Sn2Si3 (Cm, No. 8), +1% isotropic strain within the (001) plane by PBE0@PBE -> theoretical band-gap energy 1.3 eV
TaNb5P6 (P-6, No. 174) by SCAN (remark: doubtful) -> N(E) within ~0.4 eV of EF 0.377 states/eV per atom
Co3Pd (P4/mmm) by EAM (force field) -> mean atomic volume 12 Å³/atom
IrCoNi2Si4 (Pm, No. 6), +2.4% isotropic strain within the (001) plane by DFT-PBE -> mean atomic volume 13 Å³/atom
InGaO3 (R3c, No. 161), +0.8% isotropic strain within the (11-20) plane by DFT-r2SCAN -> lattice parameter along the a axis 5.288 Å, unit-cell parameter c 13.93 Å, ρ 6.916 g/cm3, mean nearest-neighbor separation 1.982 Å, minimum first-shell distance around In 2.116 Å, distance from In to its farthest first-shell neighbor 2.262 Å
FeCoB2 (P21/m, No. 11), -0.8% isotropic strain within the (001) plane by DFT-PBE -> mean atomic volume 8 Å³/atom
NbCo2 (P6422, No. 181), pressurized to 4.5 GPa by MACE-MPA-0 (machine-learned potential) -> mean atomic volume 13 Å³/atom [experimental value: NbCo2 (Fd-3m) at ambient pressure: volume = 12.95 Å³/atom (diffraction)]
AgZn (Pm-3m, No. 221), in the unit cell of HfZn by DFT (LDA) -> N(E) within ~0.2 eV of EF 0.261 states/eV per atom, average Fermi velocity 14.32 10⁵ m/s